{"compound": "TaGaC2", "space_group": "P63mc, #186", "method": "PBEsol", "theoretical density [g cm⁻³]": 8.668, "average nearest-neighbor distance ⟨dNN⟩ [angstrom]": 2.026, "a [angstrom]": 3.440, "unit cell dimension c [angstrom]": 10.27, "mean bond length between the Ta site and its 4 nearest neighbours [angstrom]": 2.045}
{"compound": "PdSe", "space_group": "F-43m, #216", "method": "r²SCAN", "density of states within about 0.2 eV of the Fermi energy [states/eV per atom]": 0.912, "average Fermi velocity [10⁵ m/s]": 6.233}
{"compound": "VBi2AsO8", "space_group": "I-4, #82", "system": "(110) biaxial strain, ε = -0.8%", "method": "PET-OMat-S (machine-learned potential)", "mean atomic volume [Å³/atom]": 13.0}
{"compound": "cubic perovskite ZrBaO3", "system": "starting from the R3m structure", "method": "SCAN", "calculated min. direct gap [eV]": 3.994, "measured": "smallest direct gap = 4.86 eV (cubic perovskite, UV-visible transmittance)"}
{"compound": "GaSc2N3", "space_group": "I4/mmm, #139", "method": "PBE", "mean atomic volume [Å³/atom]": 11.1}
{"compound": "MgInGaO4", "space_group": "R3m", "method": "PBEsol", "theoretical density [g cm⁻³]": 5.548, "average nearest-neighbor distance ⟨dNN⟩ [angstrom]": 1.987, "a [angstrom]": 3.344, "unit cell dimension c [angstrom]": 25.30, "mean bond length between the Mg site and its 4 nearest neighbours [angstrom]": 1.984}
{"compound": "PHF2", "space_group": "P212121, #19", "system": "(001) biaxial strain, ε = -0.75%", "method": "r²SCAN+D3(BJ)", "a [angstrom]": 4.234, "lattice parameter b [angstrom]": 6.052, "unit cell dimension c [angstrom]": 7.520, "theoretical density [g cm⁻³]": 2.412, "average nearest-neighbor distance ⟨dNN⟩ [angstrom]": 1.507, "min. F–1NN distance [angstrom]": 1.599}
{"compound": "CdHgS2", "space_group": "P3m1", "system": "-3.6% biaxial strain in the (10-10) plane, other dimensions held", "method": "Stillinger-Weber (force field)", "remark": "without LO-TO splitting", "highest optical phonon frequency at Γ [cm⁻¹]": 395}
{"compound": "AuAgSn2", "space_group": "P-3m1", "method": "PET-OMat-S (machine-learned potential)", "min. optical phonon freq. at Γ (imag. as negative) [cm⁻¹]": 53.09}
{"compound": "ordered Sc0.75Al0.25N", "space_group": "R-3m, #166", "system": "uniaxial strain ∥ [11-20]: +2%, transverse dimensions constant", "method": "PBEsol", "elastic strain energy [meV atom⁻¹]": 5.335, "uniaxial stress (tension positive) [GPa]": 8.293}
{"compound": "alumotantite (TaAlO4)", "system": "(010) biaxial strain, ε = +0.5%", "method": "PET-MAD-S 1.6 (machine-learned potential)", "mean atomic volume [Å³/atom]": 10.1, "measured": "unstrained TaAlO4 (Pbcn): volume = 10.06 Å³/atom (diffraction)"}
{"compound": "Nb2TaP3", "space_group": "Immm, #71", "method": "SCAN", "remark": "doubtful: it includes the strain energy of another functional's geometry", "E_form [eV per atom]": -0.56}
{"compound": "SnPbTe2", "space_group": "Pmma, #51", "system": "+1% biaxial strain parallel to (001), zero out-of-plane strain", "method": "optB88-vdW", "elastic strain energy [meV atom⁻¹]": 2.029, "direction-averaged in-plane stress σip (positive for tension) [GPa]": 0.926}
{"compound": "Zn2SnGeO6", "space_group": "R3", "system": "+2.4% biaxial strain in the (0001) plane", "method": "optB88-vdW", "calculated energy band gap [eV]": 1.08}
{"compound": "Pd5Ge2", "space_group": "R-3m, #166", "method": "PBEsol", "mean atomic volume [Å³/atom]": 15.0}
{"compound": "Zn2SbBr", "space_group": "R3m", "method": "LDA", "mean atomic volume [Å³/atom]": 27.4}
{"compound": "AlN", "method": "HSEsol", "calculated min. direct gap [eV]": 5.366, "measured": "band gap = 6.2 eV (2H, 300 K)"}
{"compound": "SnPdNiAg", "space_group": "Amm2, #38", "method": "PET-OMat-S (machine-learned potential)", "shear modulus (VRH average) [GPa]": 22.82, "modulus of elasticity (Hill average) [GPa]": 64.43, "Poisson's ratio from the Hill-averaged bulk and shear moduli": 0.411, "speed of sound (longitudinal, polycrystalline) [km s⁻¹]": 3.893, "vt (polycrystal) [km s⁻¹]": 1.510, "Debye temperature derived from elastic moduli [K]": 201.3}
{"compound": "KBiNb2O6", "space_group": "P4/mmm", "system": "at 2.5 GPa", "method": "PBE", "a [angstrom]": 4.018, "unit cell dimension c [angstrom]": 8.119, "theoretical density [g cm⁻³]": 6.713, "average nearest-neighbor distance ⟨dNN⟩ [angstrom]": 2.174, "min. Bi–1NN distance [angstrom]": 2.836, "longest center-to-vertex distance in the Bi coordination polyhedron [angstrom]": 2.841}
{"compound": "AlSn2", "space_group": "I4/mmm, #139", "system": "-1.5% axial strain in the [110] direction", "method": "PBEsol", "density of states within about 0.2 eV of the Fermi energy [states/eV per atom]": 0.558}
{"compound": "V2CdO6", "space_group": "C2/m, #12", "method": "PBE", "theoretical density [g cm⁻³]": 3.802, "average nearest-neighbor distance ⟨dNN⟩ [angstrom]": 1.782, "a [angstrom]": 10.52, "lattice parameter b [angstrom]": 3.611, "unit cell dimension c [angstrom]": 7.248, "lattice parameter β (conventional cell) [°]": 100.2}
{"compound": "TiHf2GeO8", "space_group": "P2/m, #10", "method": "r²SCAN", "remark": "doubtful: it includes the strain energy of another functional's geometry", "E_form [eV per atom]": -3.20}
{"compound": "Pd3GaBiS2", "space_group": "R-3m", "system": "+1.5% biaxial strain in the (10-10) plane", "method": "PBE", "mean atomic volume [Å³/atom]": 19.7}
{"compound": "NiTa2O5", "system": "nanosheet", "method": "r²SCAN", "E_form [eV per atom]": -2.34}
{"compound": "IrNbGe", "space_group": "Pnma, #62", "system": "(001) biaxial strain, ε = +0.75%", "method": "MACE-MPA-0 (machine-learned potential)", "mean atomic volume [Å³/atom]": 15.8, "measured": "unstrained IrNbGe (Pnma): volume = 15.52 Å³/atom (diffraction)"}
{"compound": "Cr4NiMgO8", "space_group": "F-43m, #216", "method": "rigid-ion Morse (force field)", "B0 [GPa]": 188}
{"compound": "Fe2Pt3Co3", "space_group": "R3m, #160", "method": "MACE-MPA-0 (machine-learned potential)", "mean atomic volume [Å³/atom]": 13.4}
{"compound": "Pb4SnSTe4", "space_group": "R3m, #160", "method": "rev-vdW-DF2", "calculated min. direct gap [eV]": 0.525}
{"compound": "AlGa2As3", "space_group": "Cm, #8", "method": "PBEsol", "mean atomic volume [Å³/atom]": 23.0}
{"compound": "ordered W0.5Mo0.5Se2", "space_group": "Pmma, #51", "system": "(100) biaxial strain, ε = +2%", "method": "LDA", "calculated energy band gap [eV]": 0.67, "measured": "W0.5Mo0.5Se2 (monolayer, P63/mmc): optical gap = 1.57 eV (monolayer, 300 K, photoluminescence)"}
{"compound": "CuAgAs2S2", "space_group": "Pmn21, #31", "system": "(001) biaxial strain, ε = -0.5%", "method": "PBE", "a [angstrom]": 3.867, "lattice parameter b [angstrom]": 11.82, "unit cell dimension c [angstrom]": 5.726, "theoretical density [g cm⁻³]": 4.891, "average nearest-neighbor distance ⟨dNN⟩ [angstrom]": 2.323, "min. S–1NN distance [angstrom]": 2.249}
{"compound": "Sn4AsF4Cl", "space_group": "Cm, #8", "method": "rev-vdW-DF2", "electron effective mass [m0]": 0.63}